First-principles data

In the lab, SbI3 (R-3) shows a band gap of 2.3 eV. When SbI3 [P63] is calculated with rev-vdW-DF2, the calculated smallest direct gap is 1.462 eV.

We ran PW91 on a two-dimensional (2D) nanosheet of Br1 N1 Zn2 (cell parameters taken from Zn$_{2}$NCl) and found that its calculated band gap is 0.65 eV.

When La1 Lu1 O3 [P2$_{1}$/m] is calculated with MACE-MPA-0+D3(BJ) (machine-learned potential), the lowest optical phonon at the zone centre (negative if imaginary) is 75.08 cm⁻¹.

When Co3 Ni4 Pd8 Pt1 [R3m] (pressure: 8 GPa) is calculated with DFT-PBEsol, the calculated band gap is 0.00 eV.

We ran DFT-PBE on rutile GeO$_{2}$ (uniaxial strain ε = -1.5% along [001]) and found that its energy relative to the unstrained cell is 2.793 meV/atom and its uniaxial stress, positive in tension is -6.218 GPa.

We ran DFT-r2SCAN on Co1 Ge1 Ir5 Si2 [Pm] and found that its net magnetic moment is 0.25 μB/atom.

As measured, ZnTe (P63mc) has a volume of 27.59 Å³/atom (diffraction). We ran RPBE on wurtzite ZnTe [P6$_{3}$mc] and found that its volume is 32.1 Å³/atom.

We ran MACE-MPA-0 (machine-learned potential) on O4 Ta1 Y1 [Cmmm] and found that its lowest optical phonon at the zone centre (negative if imaginary) is -112.3 cm⁻¹.

When MnCoAs2O7 [C2] is calculated with PBE+U, the net magnetic moment is 0.00 μB/atom.

We ran PBE+SOC on P1 W1 [P$\bar{6}$m2] and found that its density of states within about 0.2 eV of the Fermi level is 0.403 states/eV per atom and its mean Fermi velocity is 6.417 10⁵ m/s.

We ran DFT-r2SCAN on AlB2As3 [P-6m2] (remark: doubtful: it includes the strain energy of another functional's geometry) and found that its formation energy is 0.21 eV/atom.

We ran DFT (LDA) on O2 Pb1 Sn1 [P4mm] and found that its bulk modulus is 46 GPa.

When HfZrS2Se2 [C2] is calculated with HSEsol, the calculated band gap is 2.33 eV.

We ran MACE-MPA-0 (machine-learned potential) on Fe1 La1 P1 S1 [P4/nmm] and found that its elastic constant C44 is 61.51 GPa.

When As2 La1 Li1 V1 [Pmmm] is calculated with DFT-PBEsol, the density of states within about 0.2 eV of the Fermi level is 0.622 states/eV per atom, the spin polarisation near the Fermi level is 23.00 % and the largest spin moment on one atom is 1.778 μB.

We ran MACE-MPA-0 (machine-learned potential) on Fe1 Mo1 Ti2 [P2/m] and found that its volume is 14.8 Å³/atom.

We ran DFT-PBE on Hf1 O4 Sn1 [Cmmm] (+1.6% (100) biaxial strain, out-of-plane dimension fixed) and found that its mean distance to the nearest neighbour is 2.112 Å, its shortest distance from Sn to its first shell of neighbours is 2.108 Å and its longest distance from Sn to its first shell of neighbours is 2.133 Å.

When C2 Hf1 Nb1 [Fd$\bar{3}$m] is calculated with MACE-MPA-0 (machine-learned potential), the volume is 11.9 Å³/atom.

When GeTeSe4 [Cmmm] is calculated with DFT-PBEsol, the density of states within about 0.2 eV of the Fermi level is 0.625 states/eV per atom.

We ran PBEsol+D3 on cuprite-type Au$_{2}$O and found that its elastic constant C11 is 117.0 GPa, its elastic constant C12 is 123.5 GPa and its elastic constant C44 is -3.68 GPa.

When ordered Zr$_{0.25}$Hf$_{0.75}$Si$_{2}$ [C222] is calculated with SevenNet-l3i5 (machine-learned potential), the shear modulus (Hill average) is 64.72 GPa and the Young's modulus (Hill average) is 163.5 GPa.

When In1 N1 Ti2 [P6$_{3}$/mmc] (uniaxial strain ε = +3% along [0001]) is calculated with DFT (LDA), the mean transverse strain is -0.867 %.

When Mg2Pb [Fm-3m] is calculated with DFT (LDA), the lowest optical phonon at the zone centre (negative if imaginary) is 178.4 cm⁻¹.

When LiBaBi [P-6m2] is calculated with PW91, the calculated band gap is 0.40 eV.